DFT results

FeB-type TiSi / r²SCANh / volume per atom 15 Å3/atom
zircon (ZrSiO4) / HSEsol / formation enthalpy -3.4 eV per atom [measured: formation enthalpy = -2033.4 kJ/mol (zircon)]
lead hexaferrite (PbFe12O19) / r²SCAN+D4 / lattice parameter a 5.878 Å / c-axis lattice parameter 22.921 Å [measured: a = 5.877, c = 23 Å (magnetoplumbite)]
CrB-type ScSi / B3LYP / volume per atom 18 Å3/atom
uranium oxide UO2 (space group Fm-3m) / revPBE+D3 / μ_spin(U) 1.66 μ_B [measured: ordered moment = 1.8 μB (fluorite, for U, 0 K)]
europium cadmium phosphide EuCd2P2 (space group P-3m1) / hybrid DFT (HSE06) / theoretical Eg^dir 0.94 eV [measured: band gap = 1.23 eV (4 K, infrared transmission edge)]
cubic NiS2 / DFT-PBEsol / elastic constant C33 172 GPa / elastic constant C44 58.9 GPa / elastic constant C66 58.9 GPa
zinc-blende GaP / BLYP / static εr 14 [measured: static permittivity = 11.1 (zincblende, 298 K)]
L12 Cu3Au / revPBE+D3 / formation enthalpy 0.0 eV per atom [measured: formation enthalpy = -29 kJ/mol (320 K)]
Ti-Ga compound Ti2Ga (space group P6_3/mmc) / revPBE / volume per atom 17 Å3/atom [measured: volume = 16.15 Å³/atom (diffraction)]
Cs3Sb2Br9 (space group P-3m1) / hybrid DFT (HSE06) / volume per atom 40 Å3/atom [measured: volume = 37.80 Å³/atom (diffraction)]
cubic perovskite TlMnCl3 / LAK / volume per atom 26 Å3/atom
zinc indium sulfide Zn3In2S6 (space group P3m1) / hybrid DFT (HSE06) / formation enthalpy -0.8 eV per atom
pyrophanite (MnTiO3) (space group R-3) / RPBE (remark: the highest of several in any direction) / LO phonon frequency at Γ 658 cm⁻¹
europium magnesium antimonide EuMg2Sb2 (space group P-3m1) / r²SCANh / theoretical Eg^dir 1.30 eV
BaGa2Ge2O8 (space group P2_1/c) / r²SCAN+rVV10 / volume per atom 15 Å3/atom [measured: volume = 15.61 Å³/atom (diffraction)]